DFT results

Cs2PdS2 (space group Cmc21), -2.4% biaxial strain parallel to (100); GW (G0W0 from PBE); calculated energy band gap: 2.18 eV
weberite-type Ag2Te2O7, -1.5% biaxial strain parallel to (001); r²SCAN; E(ε) − E(0): 4.272 meV per atom; average in-plane normal stress (+ tensile, − compressive): -3.460 GPa
RbKPb2As2 (space group P3m1); PBEsol (remark: without LO-TO splitting); maximum zone-center phonon frequency (no LO-TO splitting): 183 cm-1
ZrS2O6 (space group P-3m1); r2SCAN+D3(BJ); lattice parameter along the a axis: 5.332 Å; calculated density: 3.187 g/cm3; mean NN distance: 1.584 Å
Cr3Fe (space group Pm-3n); HSEsol (remark: doubtful); density of states within about 0.2 eV of the Fermi energy: 1.017 states/eV per atom; G_H: 132.8 GPa; aggregate Young's modulus Y (VRH): 350.4 GPa; elastic stiffness c11: 568.3 GPa; elastic stiffness c12: 199.6 GPa; elastic stiffness c44: 106.4 GPa
ordered PbSe0.5S0.5 (space group P4/mmm), shear strain of +3% between the [001] and [110] directions; HSE06; calculated direct band gap: 0.616 eV; E(ε) − E(0): 1.573 meV per atom; τ_shear: 0.600 GPa; vs experimental value: unstrained PbSe0.5S0.5 (alloy, Fm-3m): band gap 0.33 eV (300 K)
NbTiMoS6 (space group P3m1); LDA; density of states within about 0.2 eV of the Fermi energy: 0.462 states/eV per atom
Sb2AsS2 (space group C2/m), +0.75% biaxial strain parallel to (001); r2SCAN+D3(BJ); E(ε) − E(0): 0.644 meV per atom; average in-plane normal stress (+ tensile, − compressive): 0.563 GPa
CSi5 (space group P3m1); r²SCAN; calculated density: 2.534 g/cm3; mean NN distance: 2.134 Å; lattice parameter along the a axis: 3.580 Å; c: 18.00 Å; average of the 4 shortest interatomic distances from the C site: 2.084 Å
RuPt4NiSi4 (space group Amm2); r²SCAN; G_H: 63.61 GPa; aggregate Young's modulus Y (VRH): 173.0 GPa; ν_H: 0.360; longitudinal wave speed c_L in a polycrystal: 4.873 km s⁻¹; transverse sound velocity v_t of the polycrystalline aggregate: 2.279 km s⁻¹; Θ_D (elastic): 314.9 K
cadmium cyanamide (CdCN2) (space group P63/mmc); TASK (remark: doubtful); directionally averaged hole effective mass (harmonic mean): 0.759 m₀
Y2BiO2 (space group I4/mmm), +2.4% uniaxial strain along [100]; r²SCAN; density of states within about 0.2 eV of the Fermi energy: 0.121 states/eV per atom; axial stress under uniaxial loading (tensile positive): 1.664 GPa
Ge5Si4C3 (space group Pm); PBEsol; enthalpy of formation: 0.40 eV atom⁻¹
BaMn2Al2 (space group I4/mmm); optB86b-vdW (remark: doubtful: it includes the strain energy of another functional's geometry); enthalpy of formation: 0.20 eV atom⁻¹
Cs2HgS2 (space group C2/m); MN12-SX; calculated energy band gap: 2.19 eV
Sc3TeS2 (space group P-3m1), -2.25% biaxial strain parallel to (0001); r2SCAN+D3(BJ); density of states within about 0.4 eV of the Fermi energy: 0.535 states/eV per atom; E(ε) − E(0): 9.433 meV per atom; average in-plane normal stress (+ tensile, − compressive): -3.045 GPa
CaInF6 (space group Fm-3m); r²SCAN; ν_H: 0.385
ZrPd5Zn (space group P4/mmm); MACE-MPA-0 (machine-learned potential); volume: 16.7 Å³ per atom
ZrAgAl (space group P-62m); HSE06; density of states within about 0.2 eV of the Fermi energy: 0.244 states/eV per atom; G_H: 62.19 GPa; aggregate Young's modulus Y (VRH): 158.9 GPa; elastic stiffness c11: 193.0 GPa; elastic stiffness c12: 77.04 GPa; elastic stiffness c13: 88.90 GPa
TiSn2O6 (space group P-31m); MACE-MPA-0 (machine-learned potential); volume: 11.7 Å³ per atom
Mn7Ru (space group I4/mmm), in the unit cell of V7Ru; r²SCAN; optical reflectance for 589 nm light: 58.56 %; real refractive index (589 nm): 2.195; absorption index k at 589 nm: 3.314; real refractive index (193 nm): 1.126; absorption index k at 193 nm: 1.861
Ti4Si3O (space group Cmmm); MGGAC; density of states within about 0.2 eV of the Fermi energy: 0.592 states/eV per atom
RbKNaP (space group P63mc); PBEsol; minimum optical phonon frequency ω_min at the Γ point (imaginary modes negative): 53.21 cm-1
VRuCoCd (space group P4mm); r²SCAN; volume: 14.0 Å³ per atom
La2PdCu (space group P4/mmm); PBEsol; elastic stiffness c13: 55.13 GPa; elastic stiffness c33: 80.23 GPa; elastic stiffness c44: 13.23 GPa; ν_H: 0.397; longitudinal wave speed c_L in a polycrystal: 3.268 km s⁻¹; transverse sound velocity v_t of the polycrystalline aggregate: 1.349 km s⁻¹
CdTa2O6 (space group C2/m); r²SCAN; calculated direct band gap: 4.319 eV
SrCaSSe (space group R3m); LDA; B_0: 58 GPa
ordered Mg0.5Cd0.5Se (space group Amm2); r²SCAN; transverse sound velocity v_t of the polycrystalline aggregate: 1.578 km s⁻¹; Θ_D (elastic): 171.8 K
MgBeHg2Te4 (space group P3m1); PBEsol; G_H: 14.70 GPa; aggregate Young's modulus Y (VRH): 39.55 GPa; elastic stiffness c11: 59.90 GPa; elastic stiffness c12: 33.13 GPa; elastic stiffness c13: 28.64 GPa
RhN2 (space group Pnnm); LDA; calculated energy band gap: 0.00 eV
ordered Ge0.9Sn0.1 (space group I-4), -1.6% biaxial strain parallel to (001); PET-MAD-S 1.6 (machine-learned potential); volume: 23.7 Å³ per atom
Fe3Co3Pd2 (space group P4mm); MACE-MPA-0 (machine-learned potential) (remark: without LO-TO splitting); maximum zone-center phonon frequency (no LO-TO splitting): 246 cm-1